Simulation summary

When spinel Sn$_3$N$_4$ is calculated with HSEsol, the calculated minimum direct band gap is 1.91 eV. Experimentally, it has a band gap of 1.55 eV (γ, spinel).
We ran optB88-vdW on Th3P4-type Hf$_3$N$_4$ and found that its calculated minimum direct band gap is 1.09 eV. As measured, it has a band gap of 1.8 eV (at an unstated temperature, by x-ray absorption and emission).
When defect chalcopyrite In$_2$ZnTe$_4$ (after r2SCAN+rVV10 structural relaxation) is calculated with G0W0@HSE06, the calculated minimum direct band gap is 2.06 eV. As measured, it has a smallest direct gap of 1.87 eV (reflectivity).
We ran RPBE on garnet-type Al$_2$Co$_3$Si$_3$O$_{12}$ and found that its calculated minimum direct band gap is 1.19 eV.
We ran rev-vdW-DF2 on orthorhombic Ru$_3$Ba$_4$O$_{10}$ (space group Cmce, orthorhombic) and found that its calculated minimum direct band gap is 0.12 eV.
We ran GLLB-SC on Ga2SnGeS6 (space group Fdd2) (on the r2SCAN+rVV10 structure) and found that its calculated minimum direct band gap is 2.41 eV.
We ran mTASK on monoclinic NaSb (space group P2$_1$/c, monoclinic) (after r2SCAN+rVV10 structural relaxation) and found that its calculated minimum direct band gap is 1.48 eV. When NaSb (P21/c) is measured, the band gap is 0.82 eV.
When CsTbCdSe3 (space group Cmcm) is calculated with r²SCANh (remark: 4f levels left out), the calculated minimum direct band gap is 3.22 eV. In the lab, it shows a band gap of 2.67 eV (single crystal, (010) face).
When Pb2MnO4 (space group P-421c) (on the r2SCAN+U structure) is calculated with CAM-B3LYP, the calculated minimum direct band gap is 5.63 eV.
We ran revPBE on orthorhombic Mn$_2$SiO$_4$ (space group Pnma, orthorhombic) and found that its calculated minimum direct band gap is 1.57 eV.
When orthorhombic Sn$_3$MgCs$_2$Se$_8$ (space group P2$_1$2$_1$2$_1$, orthorhombic) (after r2SCAN+rVV10 structural relaxation) is calculated with PBE0, the calculated minimum direct band gap is 2.81 eV. When it is measured, the band gap is 1.92 eV (orthorhombic).
We ran B3LYP on LiEuPSe4 (space group Ama2) (on the r2SCAN+rVV10 structure) and found that its calculated minimum direct band gap is 1.60 eV. Measurements on LiEuPSe4 (Ama2) find a band gap of 2.0 eV.
We ran DFT (PBEsol) on tetragonal GaTlTe$_2$ (space group I4/mcm, tetragonal) and found that its calculated minimum direct band gap is 0.23 eV.
When cubic NaClO$_3$ is calculated with B3LYP, the calculated minimum direct band gap is 7.81 eV.
We ran DFT-LDA on CuNb3O8 (space group P21/c) and found that its calculated minimum direct band gap is 0.89 eV. In the lab, CuNb3O8 (P21/c) shows a smallest direct gap of 1.45 eV (powder, optical absorption edge).
We ran B3LYP on tetragonal VYO$_4$ (space group I4$_1$/amd, tetragonal) and found that its calculated minimum direct band gap is 4.79 eV. When it is measured, the band gap is 3.5 eV (host of activated phosphor).
When orthorhombic HgBa$_2$S$_5$ (space group Pnma, orthorhombic) is calculated with HSE06, corrected for spin-orbit coupling, the calculated minimum direct band gap is 2.71 eV.
When Ga$_2$ZnO$_4$ spinel (r2SCAN-optimized structure) is calculated with TASK, the calculated minimum direct band gap is 4.44 eV.
We ran HSE06 hybrid DFT on Li2In2GeS6 (space group Cc) (on the r2SCAN structure) and found that its calculated minimum direct band gap is 3.13 eV. In experiments on Li2In2GeS6 (Cc), the optical gap is 3.45 eV (at an unstated temperature).
We ran G0W0@PBE on YAG (Y3Al5O12) (space group Ia-3d) (on the r2SCAN structure) and found that its calculated minimum direct band gap is 7.16 eV. In the lab, it shows an optical gap of 6.5 eV (295 K, absorption onset).
We ran evGW0 on β-SrCN2 (space group R-3m) (on the r2SCAN structure) and found that its calculated minimum direct band gap is 6.74 eV.
When B1 KF (r2SCAN-optimized structure) is calculated with QSGW, the calculated minimum direct band gap is 13.15 eV. Experiment gives it a band gap of 11.0 eV (NaCl structure, approximate value).
We ran DD-RSH-CAM with spin-orbit coupling on orthorhombic Th$_2$Se$_5$ (space group Pbcn, orthorhombic) (r2SCAN-optimized structure) and found that its calculated minimum direct band gap is 1.31 eV.
When ferroelectric TaLiO$_3$ (space group R3c, rhombohedral) (r2SCAN-optimized structure) is calculated with r²SCANh, the calculated minimum direct band gap is 5.23 eV. When TaLiO3 (R3c) is measured, the smallest direct gap is 4.9 eV (298 K).
When marcasite-type FeSe$_2$ (space group Pnnm, orthorhombic) is calculated with rVV10, the calculated minimum direct band gap is 0.75 eV.
When CsCl-type TlBr (after r2SCAN+rVV10 structural relaxation) is calculated with G0W0@r²SCAN, plus r²SCAN's shift by spin-orbit coupling, the calculated minimum direct band gap is 3.05 eV. In experiments on it, the smallest direct gap is 3.02 eV (CsCl structure, 4.2 K, X6+ to X6-).
When layered perovskite Sr2RuO4 (space group I4/mmm) is calculated with B3LYP, the calculated minimum direct band gap is 1.85 eV.
We ran an optimally tuned hybrid on monoclinic NiP$_2$ (space group C2/c, monoclinic) (r2SCAN-optimized structure) and found that its calculated minimum direct band gap is 0.81 eV. Measurements on it find a band gap of 0.5 eV (monoclinic, polycrystal, thermal gap, extrapolated to 0 K, resistivity versus temperature).
When tetragonal InPS$_4$ (space group I$\bar{4}$, tetragonal) is calculated with HSE06+D3, the calculated minimum direct band gap is 3.69 eV. Experiment gives it a band gap of 3.44 eV.
We ran HSE06, corrected for spin-orbit coupling on hexagonal Hg$_3$AsS$_4$Cl (space group P6$_3$mc, hexagonal) and found that its calculated minimum direct band gap is 2.84 eV.
When crednerite (MnCuO$_2$) (after r2SCAN+U structural relaxation) is calculated with HISS, the calculated minimum direct band gap is 3.00 eV.
When orthorhombic perovskite GaLaO$_3$ is calculated with DFT-LDA, the calculated minimum direct band gap is 4.06 eV. In the lab, it shows a band gap of 4.4 eV (orthorhombic perovskite).